Computed values

- Nb4AlC3 (P63/mmc, hexagonal): HSE06+D3 bulk modulus 258 GPa
- ErFeO3 (Pnma): r2SCAN+rVV10, with HSE06's ε∞ static permittivity 26.8
- fluorapatite (calcium fluoride phosphate): HSEsol volume 12.2 Å³/atom; vs experimental value: volume = 12.52 Å³/atom (diffraction)
- CaCu5-type lanthanum pentanickel (P6/mmm, hexagonal): RPBE bulk modulus 123 GPa; vs experimental value: bulk modulus = 127 GPa (hexagonal)
- copper aluminate spinel: optB86b-vdW lattice constant a 8.120 Å; vs experimental value: a = 8.074 Å (spinel)
- cubic indium oxide, r2SCAN-D4 optimized structure: r²SCAN (remark: of the electrons alone, at long wavelengths) refractive index 2.07, birefringence 0.000; vs experimental value: refractive index = 2.043 (single crystal, at 800 nm)
- NaSc(SeO3)2 (Pnma): r2SCAN+D4 volume 14.1 Å³/atom; vs experimental value: volume = 14.24 Å³/atom (298 K, diffraction)
- α-zirconium tungstate, r2SCAN-optimized structure: an optimally tuned hybrid with spin-orbit coupling calculated band gap 6.23 eV; vs experimental value: optical gap = 4.0 eV (at an unstated temperature)